At the rev-vdW-DF2 level, 1T-PtS2 (ε_biax = -3.6% in the (0001) plane) shows a lattice constant a of 3.458 Å, a unit-cell edge length c of 5.326 Å, a D_calc of 7.804 g/cm^3, an average nearest-neighbor distance of 2.380 Å, a distance from platinum to the closest atom in its first coordination shell of 2.380 Å and a longest Pt–neighbour distance in the first coordination sphere of 2.380 Å. As measured, unstrained PtS2 (CdI2 type, P-3m1) has a = 3.537 Å. As measured, unstrained PtS2 (P-3m1) has a density of 7.66 g/cm³ (298 K).
According to DFT-PBE, orthorhombic CsCdF2I (space group #47) (ε_biax = +0.5% in the (001) plane) has a lattice constant a of 4.114 Å, a unit-cell parameter b of 4.455 Å, a unit-cell edge length c of 15.22 Å, a D_calc of 4.883 g/cm^3, an average nearest-neighbor distance of 2.667 Å and a distance from fluorine to the closest atom in its first coordination shell of 2.285 Å.
At the DFT-PBE level, VNbCSi (space group R3m) (-1% biaxial strain in the (0001) plane) shows a lattice constant a of 3.011 Å, a unit-cell edge length c of 19.66 Å, a D_calc of 5.936 g/cm^3, an average nearest-neighbor distance of 2.222 Å, a distance from silicon to the closest atom in its first coordination shell of 2.673 Å and a longest Si–neighbour distance in the first coordination sphere of 3.011 Å.
According to DFT-PBEsol, tetragonal PbTiO3 (space group P4mm) (-1% biaxial strain in the (110) plane) has a lattice constant a of 3.867 Å, a unit-cell edge length c of 4.151 Å, a D_calc of 8.110 g/cm^3, an average nearest-neighbor distance of 2.000 Å, a distance from lead to the closest atom in its first coordination shell of 2.515 Å and a longest Pb–neighbour distance in the first coordination sphere of 2.790 Å. When unstrained PbTiO3 (P4mm) is measured, the density is 7.94 g/cm³. When unstrained PbTiO3 (tetragonal, P4mm) is measured, a = 3.897, c = 4.144 Å.
According to rev-vdW-DF2, trigonal HfSnS2Se2 (space group #156) has a lattice constant a of 3.714 Å, a unit-cell edge length c of 12.12 Å, a D_calc of 5.953 g/cm^3, an average nearest-neighbor distance of 2.635 Å, a distance from selenium to the closest atom in its first coordination shell of 2.667 Å and a longest Se–neighbour distance in the first coordination sphere of 2.671 Å.
At the rev-vdW-DF2 level, tetragonal VMoO5 (space group #85) (ε_biax = +1.2% in the (001) plane) shows a lattice constant a of 6.673 Å, a unit-cell edge length c of 4.257 Å, a D_calc of 3.975 g/cm^3, an average nearest-neighbor distance of 1.736 Å, a distance from vanadium to the closest atom in its first coordination shell of 1.619 Å and a longest V–neighbour distance in the first coordination sphere of 1.619 Å. Experimentally, unstrained VMoO5 (P4/n) has a = 6.608, c = 4.265 Å.
At the DFT-PBEsol level, hexagonal CdTe (space group #186) (ε_biax = -0.8% in the (0001) plane) shows a lattice constant a of 4.532 Å, a unit-cell edge length c of 7.541 Å, a D_calc of 5.942 g/cm^3, an average nearest-neighbor distance of 2.791 Å, a distance from cadmium to the closest atom in its first coordination shell of 2.791 Å and a longest Cd–neighbour distance in the first coordination sphere of 2.801 Å. When unstrained CdTe (wurtzite, P63mc) is measured, a = 4.57, c = 7.47 Å (298 K) and the density is 5.9 g/cm³ (300 K).
According to DFT-PBEsol, Ba3ZrTi2Se9 (space group P4mm) has a lattice constant a of 5.066 Å, a unit-cell edge length c of 15.22 Å, a D_calc of 5.565 g/cm^3, an average nearest-neighbor distance of 2.687 Å, a distance from zirconium to the closest atom in its first coordination shell of 2.509 Å and a longest Zr–neighbour distance in the first coordination sphere of 2.771 Å.
According to PBE+U, Ba2VTeO6 (space group R-3m) has a lattice constant a of 5.930 Å and a unit-cell edge length c of 29.47 Å.
According to DFT-PBE, monoclinic Sr2SbVO6 (space group #6) (+2% uniaxial deformation along [100]) has a lattice constant a of 3.961 Å, a unit-cell parameter b of 6.112 Å, a unit-cell edge length c of 7.052 Å, a D_calc of 4.494 g/cm^3, an average nearest-neighbor distance of 1.998 Å and a distance from strontium to the closest atom in its first coordination shell of 2.546 Å.
At the DFT-PBE level, Nb (space group Im-3m) shows a lattice constant a of 3.310 Å, a D_calc of 8.509 g/cm^3 and an average nearest-neighbor distance of 2.866 Å. When it is measured, a = 3.294 Å and the density is 8.57 g/cm³ (cubic, 298 K).
According to DFT (LDA), trigonal Ba2LaFe3O9 (space group #164) (-2% uniaxial deformation along [11-20]) has a lattice constant a of 5.422 Å, a unit-cell edge length c of 6.643 Å, a D_calc of 7.214 g/cm^3, an average nearest-neighbor distance of 2.052 Å, a distance from lanthanum to the closest atom in its first coordination shell of 2.620 Å and a longest La–neighbour distance in the first coordination sphere of 2.711 Å.
At the PBE+U level, trigonal Cr5Fe3O14 (space group #157) shows a lattice constant a of 8.571 Å and a unit-cell edge length c of 5.369 Å.
According to DFT-PBEsol, monoclinic Pb3ZrTi2O9 (space group #6) has a lattice constant a of 5.794 Å, a unit-cell parameter b of 3.962 Å, a unit-cell edge length c of 8.935 Å, a D_calc of 7.994 g/cm^3, an average nearest-neighbor distance of 2.019 Å and a β (conventional cell) of 105.3 °.
According to DFT-PBE, orthorhombic RhCo3 (space group #25) has a lattice constant a of 2.599 Å, a unit-cell parameter b of 4.120 Å, a unit-cell edge length c of 4.429 Å, a D_calc of 9.796 g/cm^3, an average nearest-neighbor distance of 2.516 Å and a distance from cobalt to the closest atom in its first coordination shell of 2.496 Å.
According to DFT-PBEsol, tetragonal Zr2GeSiO8 (space group #82) has a lattice constant a of 4.805 Å, a unit-cell edge length c of 10.50 Å, a D_calc of 5.631 g/cm^3, an average nearest-neighbor distance of 1.790 Å, a distance from germanium to the closest atom in its first coordination shell of 1.772 Å and a longest Ge–neighbour distance in the first coordination sphere of 1.772 Å.
According to DFT-PBEsol, monoclinic Al5InGa2Sb2As6 (space group #6) (+1% uniaxial deformation along [010]) has a lattice constant a of 5.800 Å, a unit-cell parameter b of 4.181 Å, a unit-cell edge length c of 16.55 Å, a D_calc of 4.477 g/cm^3, an average nearest-neighbor distance of 2.494 Å and a distance from indium to the closest atom in its first coordination shell of 2.606 Å.
According to rev-vdW-DF2, hexagonal TaMoSe2Te2 (space group #187) has a lattice constant a of 3.484 Å, a unit-cell edge length c of 13.45 Å, a D_calc of 8.101 g/cm^3, an average nearest-neighbor distance of 2.669 Å, a distance from molybdenum to the closest atom in its first coordination shell of 2.724 Å and a longest Mo–neighbour distance in the first coordination sphere of 2.724 Å.
According to DFT-PBEsol, rhombohedral ZrTa6C7 (space group #166) (at a pressure of 8 GPa) has a lattice constant a of 3.135 Å, a unit-cell edge length c of 53.80 Å, a D_calc of 13.72 g/cm^3, an average nearest-neighbor distance of 2.210 Å, a distance from tantalum to the closest atom in its first coordination shell of 2.197 Å and a longest Ta–neighbour distance in the first coordination sphere of 2.212 Å.
According to DFT-PBE, PbCdSeTe (space group R3m) has a lattice constant a of 4.353 Å, a unit-cell edge length c of 21.25 Å, a D_calc of 7.518 g/cm^3, an average nearest-neighbor distance of 3.000 Å, a distance from selenium to the closest atom in its first coordination shell of 2.920 Å and a longest Se–neighbour distance in the first coordination sphere of 3.112 Å.
At the DFT-PBE level, trigonal In2GaPAs2 (space group #156) shows a lattice constant a of 4.218 Å, a unit-cell edge length c of 10.35 Å, a D_calc of 4.997 g/cm^3 and an average nearest-neighbor distance of 2.529 Å.
At the DFT-PBEsol level, rhombohedral In7P6As (space group #160) (ε_biax = +0.8% in the (0001) plane) shows a lattice constant a of 4.212 Å, a unit-cell edge length c of 71.30 Å, a D_calc of 4.842 g/cm^3, an average nearest-neighbor distance of 2.554 Å, a distance from phosphorus to the closest atom in its first coordination shell of 2.546 Å and a longest P–neighbour distance in the first coordination sphere of 2.566 Å.
According to DFT-PBE, ScRuP (space group P-62m) (-1% biaxial strain in the (0001) plane) has a lattice constant a of 6.495 Å, a unit-cell edge length c of 3.663 Å, a D_calc of 6.589 g/cm^3, an average nearest-neighbor distance of 2.526 Å, a distance from phosphorus to the closest atom in its first coordination shell of 2.423 Å and a longest P–neighbour distance in the first coordination sphere of 2.682 Å.
At the DFT-r2SCAN level, hexagonal ordered Ni2Ge0.5Sn0.5 (space group #187) (at a pressure of 5 GPa) shows a lattice constant a of 4.094 Å, a unit-cell edge length c of 5.080 Å, a D_calc of 9.596 g/cm^3, an average nearest-neighbor distance of 2.399 Å, a distance from nickel to the closest atom in its first coordination shell of 2.364 Å and a longest Ni–neighbour distance in the first coordination sphere of 2.700 Å.
According to DFT-PBEsol, orthorhombic LaScO3 (space group Pnma) (+1.5% uniaxial strain along [001]) has a lattice constant a of 5.733 Å, a unit-cell parameter b of 8.005 Å, a unit-cell edge length c of 5.724 Å, a D_calc of 5.863 g/cm^3, an average nearest-neighbor distance of 2.151 Å and a distance from lanthanum to the closest atom in its first coordination shell of 2.379 Å. As measured, LaScO3 (Pnma) has a = 5.794, b = 8.095, c = 5.678 Å (295 K, on the paper's own axes). As measured, unstrained LaScO3 (perovskite, Pnma) has a density of 5.786 g/cm³ (from unit-cell volume).
According to DFT-PBEsol, pyrochlore La2Zr2O7 has a lattice constant a of 10.74 Å, a D_calc of 6.139 g/cm^3, an average nearest-neighbor distance of 2.159 Å, a distance from oxygen to the closest atom in its first coordination shell of 2.097 Å and a longest O–neighbour distance in the first coordination sphere of 2.325 Å. In experiments on it, a = 10.786 Å (diffraction) and the density is 6 g/cm³ (pyrochlore, theoretical density from XRD lattice parameter, X-ray diffraction).
According to DFT-PBE, tetragonal Sr2RuNbO6 (space group #87) has a lattice constant a of 5.646 Å, a unit-cell edge length c of 8.043 Å, a D_calc of 6.026 g/cm^3, an average nearest-neighbor distance of 2.132 Å, a distance from ruthenium to the closest atom in its first coordination shell of 2.028 Å and a longest Ru–neighbour distance in the first coordination sphere of 2.029 Å.
According to r2SCAN+D3(BJ), trigonal Ge4Si5C3 (space group #156) (at a pressure of 6 GPa) has a lattice constant a of 3.563 Å, a unit-cell edge length c of 17.37 Å, a D_calc of 4.061 g/cm^3, an average nearest-neighbor distance of 2.061 Å, a distance from germanium to the closest atom in its first coordination shell of 1.969 Å and a longest Ge–neighbour distance in the first coordination sphere of 2.358 Å.
At the DFT (LDA) level, orthorhombic Mn2FePd3 (space group #65) shows a lattice constant a of 3.815 Å, a unit-cell parameter b of 11.54 Å, a unit-cell edge length c of 3.608 Å, a D_calc of 10.14 g/cm^3, an average nearest-neighbor distance of 2.614 Å and a distance from iron to the closest atom in its first coordination shell of 2.625 Å.
At the DFT-PBEsol level, monoclinic PtNiGe (space group #6) (+2% uniaxial deformation along [001]) shows a lattice constant a of 6.308 Å, a unit-cell parameter b of 3.411 Å, a unit-cell edge length c of 6.509 Å, a D_calc of 13.28 g/cm^3, an average nearest-neighbor distance of 2.386 Å and a distance from platinum to the closest atom in its first coordination shell of 2.422 Å.
According to DFT-PBE, cubic ordered Sn0.5Si0.5O2 (space group #216) (remark: doubtful) has a lattice constant a of 8.179 Å and a mean bond length between the Sn site and its 4 nearest neighbours of 1.920 Å.
At the DFT-PBEsol level, tetragonal Mn2CoPd (space group #123) shows a lattice constant a of 2.924 Å, a unit-cell edge length c of 6.003 Å, a D_calc of 8.907 g/cm^3, an average nearest-neighbor distance of 2.519 Å, a distance from cobalt to the closest atom in its first coordination shell of 2.480 Å and a longest Co–neighbour distance in the first coordination sphere of 2.480 Å.